## 3R-NbS2 (R3m), +1% biaxial strain in the (0001) plane, other dimensions held
HSEsol results
calculated VBM–CBM gap: 0.00 eV
experiment: unstrained NbS2 (phase not stated): band gap = 0 eV (a metal, no gap)

## ZrAuInSn (Pmmm)
PET-OMat-S (machine-learned potential) results
V/N: 21.3 Å^3/atom

## TiPt3 (I4/mmm)
EAM (force field) results
V/N: 15.5 Å^3/atom
experiment: TiPt3 (P-3m1): volume = 14.61 Å³/atom (diffraction)

## ordered ZnIn0.5Ga0.5 (P4/mmm)
r2SCAN+rVV10 results
D(E) averaged from about 0.2 eV below to about 0.2 eV above E_F: 0.327 states/eV per atom

## HfNbGe2 (Imm2)
MS-PBEl results
calculated VBM–CBM gap: 0.00 eV

## MgTi4InN2 (P-6m2)
MS-B86bl results
D(E) averaged from about 0.2 eV below to about 0.2 eV above E_F: 0.571 states/eV per atom

## Tl2AsBi (I-42d)
DFT-PBEsol results
V/N: 34.9 Å^3/atom

## LiSrP (P-6m2), -1.2% biaxial strain in the (11-20) plane
DFT-PBEsol results
calculated VBM–CBM gap: 0.72 eV